Task: estimate the GGA-PBEsol result for InFeGaF6 [C2, No. 5] (remark: without LO-TO splitting).
Answer: highest optical phonon frequency at Γ 482 cm-1

Task: estimate the PET-MAD-S 1.6+D3(BJ) (machine-learned potential) result for CdB2C8N8 [P-3m1, No. 164] (remark: without LO-TO splitting).
Answer: highest optical phonon frequency at Γ 2194 cm-1

Task: estimate the MACE-MPA-0 (machine-learned potential) result for Ba3ZnP2O [P4/mmm, No. 123] (remark: without LO-TO splitting).
Answer: highest optical phonon frequency at Γ 438 cm-1

Q: What does MACE-MPA-0+D3(BJ) (machine-learned potential) give for ZrPd2O6 [P-31m, No. 162] (remark: without LO-TO splitting)?
A: The highest optical phonon frequency at Γ is 688 cm-1.

Q: What does PET-OMat-S (machine-learned potential) give for BaSrZn2Cl8 [I-4] (remark: without LO-TO splitting)?
A: The highest optical phonon frequency at Γ is 267 cm-1.

Task: estimate the MACE-MPA-0 (machine-learned potential) result for ZrPdAuIn [F-43m, No. 216] (remark: without LO-TO splitting).
Answer: highest optical phonon frequency at Γ 140 cm-1

Q: What does SevenNet-0 (machine-learned potential) give for Cr3Fe7Ni2Pd2 [P4mm, No. 99] (remark: without LO-TO splitting)?
A: The highest optical phonon frequency at Γ is 295 cm-1.

Q: What does PET-OMat-S (machine-learned potential) give for MgVPO6 [Cm, No. 8] (remark: without LO-TO splitting)?
A: The highest optical phonon frequency at Γ is 1180 cm-1.

Q: What does r2SCAN meta-GGA give for Mn2CrSi [I4/mmm] (remark: doubtful: it relaxed to a cell whose proportions differ from the given one's by over 8%; without LO-TO splitting)?
A: The highest optical phonon frequency at Γ is 362 cm-1.

Q: What does SevenNet-0 (machine-learned potential) give for BaBiSe2F [P4/nmm, No. 129] (remark: without LO-TO splitting)?
A: The highest optical phonon frequency at Γ is 264 cm-1.

Task: estimate the PET-MAD-S 1.6 (machine-learned potential) result for Ag6Cu [C2/m, No. 12] (remark: without LO-TO splitting).
Answer: highest optical phonon frequency at Γ 159 cm-1

Task: estimate the vdW-DF2 result for BaSrLi2S2F2 [P4mm, No. 99] (remark: without LO-TO splitting).
Answer: highest optical phonon frequency at Γ 429 cm-1

Task: estimate the PET-OMat-S (machine-learned potential) result for Ba2Mg6In [P-3m1, No. 164] (remark: without LO-TO splitting).
Answer: highest optical phonon frequency at Γ 226 cm-1

Task: estimate the GGA-PBEsol result for L10 PdHg (strained +3% in shear between [100] and [001]) (remark: without LO-TO splitting).
Answer: highest optical phonon frequency at Γ 171 cm-1

Q: What does GGA-PBEsol give for GaSc2InN4 [P2/m] (remark: without LO-TO splitting)?
A: The highest optical phonon frequency at Γ is 648 cm-1.

Task: estimate the PET-OMat-S (machine-learned potential) result for MnPt6In [P4/mmm, No. 123] (remark: without LO-TO splitting).
Answer: highest optical phonon frequency at Γ 200 cm-1

Q: What does vdW-DF2 give for TiFe2Al [P4/mmm] (-2.25% biaxial strain in the (100) plane, other dimensions held) (remark: without LO-TO splitting)?
A: The highest optical phonon frequency at Γ is 378 cm-1.

Task: estimate the EAM (force field) result for Ti3Co4 [I4/mmm, No. 139] (remark: without LO-TO splitting).
Answer: highest optical phonon frequency at Γ 288 cm-1

Q: What does GGA-PBEsol give for K2GeF6 [P-3m1] (+2.4% biaxial strain in the (0001) plane) (remark: without LO-TO splitting)?
A: The highest optical phonon frequency at Γ is 575 cm-1.
Experimentally, unstrained K2GeF6 (P-3m1) has a highest zone-centre phonon of 630 cm⁻¹ (powder, Raman).

Task: estimate the GGA-PBEsol result for La3Cu2O7 [I4/mmm] (remark: without LO-TO splitting).
Answer: highest optical phonon frequency at Γ 653 cm-1

Q: What does GGA-PBEsol give for WPt6Ga [P4/mmm, No. 123] (remark: without LO-TO splitting)?
A: The highest optical phonon frequency at Γ is 187 cm-1.

Task: estimate the SevenNet-l3i5 (machine-learned potential) result for Yb2NiPdSb2 [P-4m2, No. 115] (remark: without LO-TO splitting).
Answer: highest optical phonon frequency at Γ 131 cm-1

Q: What does SevenNet-0 (machine-learned potential) give for In5C3As [P63mc, No. 186] (remark: without LO-TO splitting)?
A: The highest optical phonon frequency at Γ is 555 cm-1.

Task: estimate the GGA-PBEsol result for Fe3Pd [Pmmn, No. 59] (remark: without LO-TO splitting).
Answer: highest optical phonon frequency at Γ 272 cm-1